| Crystal | Symmetry | Theory | Result | experiment |
|---|---|---|---|---|
| Eu2PBr | R-3m, no. 166 | r2SCAN+U | average on-site plus induced spin moment μs per Eu 6.98 μ_B | - |
| Ti4WIr3 | P4/mmm | DFT (r2SCAN) | E_form -0.72 eV/atom | - |
| C12H18N4 | P2_1/c, no. 14 | r2SCAN+rVV10 | density-of-states mass of conduction electrons 7.5 m_0; effective density of states in the conduction band at 300 K 5.2e+20 per cm³; spacing of the two lowest CBs 0.00 eV; valence-band hole effective mass 8.0 m_0; valence-band density-of-states effective mass 9.1 m_0; VB effective density of states at 300 K 6.9e+20 per cm³ | - |
| Ba5Ru2O9Br2 | P63/mmc | DFT (r2SCAN) | V/N 21.2 Å3/atom | - |
| Tl2PuBrCl4 | R-3m | r2SCAN+rVV10 | Br 4p PDOS per atom integrated over occupied states 5.4; Br 4p-band center vs. VBM (occupied states) -2.11 eV; Cl 3p PDOS per atom integrated over occupied states 5.3; Cl 3p-band center vs. VBM (occupied states) -3.37 eV | - |
| K3Np2PuS6 | C2/m, no. 12 | r2SCAN+rVV10 | μ_Np 3.62 μ_B; μ_Pu 4.81 μ_B | - |
| Sc3MoRu4 | P4/mmm, no. 123 | DFT (r2SCAN) | density of states at the Fermi energy 0.41 per eV per atom | - |
| β-MgAgSb | P4/nmm, no. 129 | DFT (r2SCAN) | bulk modulus B 62 GPa | - |
| ScZn2Al | Amm2 | DFT (r2SCAN) | spectral width of the indefinite-permittivity range 0.00 eV; avg. Im ε_inter for λ from 800 to 2500 nm 41 | - |
| MgRh4Si6 | I-42m, no. 121 | DFT (r2SCAN) | elastic constant C11 290 GPa; elastic constant C12 106 GPa; elastic constant C13 99.3 GPa; elastic constant C33 312 GPa; elastic constant C44 86.4 GPa; elastic constant C66 45.2 GPa | - |
| MnNiPdPt | Pmmm, no. 47 | DFT (r2SCAN) | elastic shear modulus 82.7 GPa; Young's modulus E 216 GPa; negative ratio of transverse to axial strain 0.30; volumetric mass density 12.5 g/cm3; bulk modulus of elasticity 183 GPa; Ranganathan–Ostoja-Starzewski anisotropy index 1.0 | - |
| Cs3TaS4 | Pnma, no. 62 | r2SCAN+rVV10 | V/N 35.3 Å3/atom | volume = 35.46 Å³/atom (153 K, diffraction) |